crystal & symmetry & system & experiment & method & V/N [Å^3/atom] \\
\hline
full-Heusler HfRh2In & - & - & - & GGA-PBEsol & 16.4 \\
cubic silicon hexaboride & - & - & volume 10.06 Å³/atom (diffraction) & GGA-PBEsol & 9.9 \\
2H-tin(IV) sulfide & P-3m1, No. 164 & at 3 GPa & - & PBEsol+D3(BJ) & 19.9 \\
NaCl-type strontia & - & -3% biaxial strain in the (001) plane & unstrained SrO (Fm-3m): volume 17.19 Å³/atom (298 K, diffraction) & GGA-PBEsol & 16.1 \\
Al4Sb3P & P-43m, No. 215 & - & - & GGA-PBEsol & 26.7 \\
rock-salt sodium bromide & - & -1% biaxial strain in the (110) plane & unstrained NaBr (Fm-3m): volume 26.64 Å³/atom (diffraction) & r²SCAN & 25.7 \\
GaAl2P2Sb & P3m1, No. 156 & +1% uniaxial strain along [0001] & - & LDA & 22.6 \\
SrMg2Sb2 & P-3m1, No. 164 & - & volume 29.96 Å³/atom (diffraction) & BLYP & 31.9 \\
SnHgS2 & P-4m2, No. 115 & - & - & GGA-PBEsol & 29.1 \\
lanthanum(III) sulfide & P-3m1, No. 164 & - & La2S3 (Pnma): volume 25.78 Å³/atom (diffraction) & GGA-PBEsol & 25.6 \\
cubic lithium iodide & - & +2% uniaxial strain along [001] & unstrained LiI (Fm-3m): volume 27.00 Å³/atom (diffraction) & GGA-PBEsol & 26.0 \\
vanadium & Im-3m, No. 229 & +0.5% uniaxial strain along [001] & unstrained V (Im-3m): volume 13.72 Å³/atom (diffraction) & MEAM (force field) & 13.9 \\
ScTiRu2 & P4/mmm, No. 123 & - & - & GGA-PBEsol & 14.9 \\
cubic CoSe2 & Pa-3 & - & volume 16.76 Å³/atom (diffraction) & PET-OMAD-S (machine-learned potential) & 15.6 \\
table salt & - & +0.8% uniaxial strain along [110] & unstrained NaCl (Fm-3m): volume 21.99 Å³/atom (293 K, diffraction) & PET-OMat-S (machine-learned potential) & 23.2 \\
α-molybdenum diboride & - & at 10 GPa & MoB2 (P6/mmm) at ambient pressure: volume 8.14 Å³/atom (diffraction) & PET-OMAD-S (machine-learned potential) & 8.3 \\
frankdicksonite (barium fluoride) & - & +1.2% uniaxial strain along [001] & unstrained BaF2 (Fm-3m): volume 19.86 Å³/atom (diffraction) & PET-OMat-S+D3(BJ) (machine-learned potential) & 20.4 \\
L10 NiCu & P4/mmm & - & - & GGA-PBEsol & 10.8 \\
Li3Au & Fm-3m, No. 225 & +3% uniaxial strain along [001] & unstrained Li3Au (Fm-3m): volume 15.64 Å³/atom (diffraction) & SCAN & 14.8 \\
GaAlN2 & P3m1 & +2.4% biaxial strain in the (0001) plane & - & GGA-PBEsol & 11.3 \\
LaRhSi3 & I4mm, No. 107 & - & - & PET-OMat-S (machine-learned potential) & 18.1 \\
CsCl-type PdIn & - & - & - & LDA & 16.6 \\
NiAg & I41/amd, No. 141 & - & - & EAM (force field) & 14.5 \\
NiAs-type scandium monotelluride & P63/mmc, No. 194 & +2.4% uniaxial strain along [0001] & - & GGA-PBE & 25.8 \\